hexagonal lithium chromium hydride Li2CrH6 (P-62m) by DFT-r2SCAN → largest atomic moment 1.49 μB, magnetisation 0.00 T, lead of parallel spins over the best other order -22 meV per magnetic atom
monoclinic CuK2SbSe4 (C2) by DFT-HSE06 → computed band gap 1.8 eV
orthorhombic ZrGa2 intermetallic (Cmmm) by DFT-PBE → magnetic moment 0.0 μB/atom
trigonal lithium strontium silver telluride LiSrAgTe2 (P3m1) by DD-r2SCANH with spin-orbit coupling → computed band gap 2.5 eV
CsPbBr3 (Pnma) by a learned potential, harmonic, on a structure that the potential relaxed and DFT didn't → lowest optical phonon at Γ (negative if imaginary) by a learned potential 19 cm⁻¹, highest phonon at Γ without the LO shift by a learned potential 158 cm⁻¹, lowest phonon among the waves that double the cell (negative if imaginary) by a learned potential 12 cm⁻¹, most imaginary phonon (negative, or 0 if there is none) by a learned potential 0 cm⁻¹, top of the phonon spectrum by a learned potential 159 cm⁻¹, mean phonon frequency by a learned potential 71 cm⁻¹
rhombohedral niobium aluminum carbide Nb5Al4C8 (R-3m) by DFT-r2SCAN → density 5.80 g/cm³, energy above competing phases 45 meV/atom, cohesive energy 6.74 eV/atom, states at Fermi level 0.28 per eV per atom
monoclinic iron gallium oxide FeGaO3 (Pc) by DFT-r2SCAN → volume 10 Å³/atom
orthorhombic Ga3In2P3S3 (Pmm2) by DFT-r2SCAN → magnetic moment 0.0 μB/atom
orthorhombic barium samarium copper sulfide BaSmCuS3 (Cmcm) by DFT-HSE06 → volume 24 Å³/atom
Ag2WS4 (I-42m) by r2SCANh → computed band gap 2.0 eV
Ba2CrRuO6 (P63mc) by DFT-r2SCAN → computed least direct gap 0.90 eV
monoclinic bismuth aluminum oxide BiAlO3 (Cm) by r2SCAN+rVV10 → density 8.08 g/cm³, energy above competing phases 37 meV/atom, cohesive energy 5.30 eV/atom [lab value: BiAlO3 (perovskite, R3c): density = 8.201 g/cm³ (from unit-cell volume)]
monoclinic BaC2O5 (C2/c) by DFT-r2SCAN → density 3.31 g/cm³, energy above competing phases 77 meV/atom, cohesive energy 5.90 eV/atom
monoclinic NbS2Cl2 (C2/m) by r2SCAN+D4 → formation energy -1.3 eV/atom
hexagonal V3CsSb4As (P6/mmm) by DFT-r2SCAN → formation energy -0.4 eV/atom
tetragonal chromium niobium nitride CrNbN (P4/nmm) by DFT-r2SCAN → shear modulus 163 GPa, Young's modulus 395 GPa
rhombohedral cesium cadmium iodide CsCdI3 (R-3m) by r2SCAN+rVV10 → density 4.98 g/cm³, energy above competing phases 18 meV/atom, cohesive energy 2.43 eV/atom
monoclinic zirconium tantalum selenide ZrTaSe4 (P2/m) by r2SCAN+rVV10 → magnetic moment 0.0 μB/atom
CeIr2B2C (I4/mmm) by DFT-r2SCAN → density 12.15 g/cm³, energy above competing phases 4 meV/atom, cohesive energy 7.05 eV/atom, states at Fermi level 0.31 per eV per atom
tetragonal CoNaSeCl (P4/nmm) by r2SCAN+rVV10 → density 3.91 g/cm³, energy above competing phases 110 meV/atom, cohesive energy 3.65 eV/atom, states at Fermi level 0.40 per eV per atom
infinite-layer SrCuO2 (P4/mmm) by DFT-PBE → magnetic moment 0.0 μB/atom
orthorhombic calcium copper platinum oxide CaCuPt2O6 (Cmmm) by DFT-r2SCAN → formation energy -1.3 eV/atom
cubic potassium manganese oxide K4Mn3O8 (Pn-3m) by r2SCAN+U → density 3.24 g/cm³, energy above competing phases 166 meV/atom
cotunnite-type EuF2 by DFT-r2SCAN → volume 15 Å³/atom [lab value: EuF2 (Fm-3m): volume = 16.23 Å³/atom (diffraction)]
NaAg3In2 (P6mm) by DFT-r2SCAN → density 7.16 g/cm³, energy above competing phases 11 meV/atom, cohesive energy 2.53 eV/atom, states at Fermi level 0.25 per eV per atom
NaTl2AlF6 (Fm-3m) by r2SCAN+rVV10 → volume 14 Å³/atom
trigonal HfSeS (P3m1) by r2SCAN+rVV10 → magnetic moment 0.0 μB/atom
La3ZrSb5 (P63/mcm) by DFT-r2SCAN → shear modulus 34 GPa, Young's modulus 87 GPa
cubic sodium vanadium fluoride NaVF6 (Fm-3m) by DFT-PBE → density 2.20 g/cm³, energy above competing phases -108 meV/atom, cohesive energy 4.51 eV/atom
LiScS2 (R-3m) by PBEsol, quasi-harmonic to first order → mean linear thermal expansion at 300 K by PBEsol 20.0 10⁻⁶/K, mean Grüneisen parameter at 300 K by PBEsol 1.56, thermal expansion along a at 300 K by PBEsol 15.6 10⁻⁶/K, thermal expansion along b at 300 K by PBEsol 15.6 10⁻⁶/K, thermal expansion along c at 300 K by PBEsol 28.6 10⁻⁶/K
rhombohedral neodymium iron oxide Nd4Fe3O12 (R-3) by r2SCAN+U → formation energy -2.6 eV/atom
trigonal palladium chloride PdCl3 (P3112) by r2SCAN+rVV10 → formation energy -0.7 eV/atom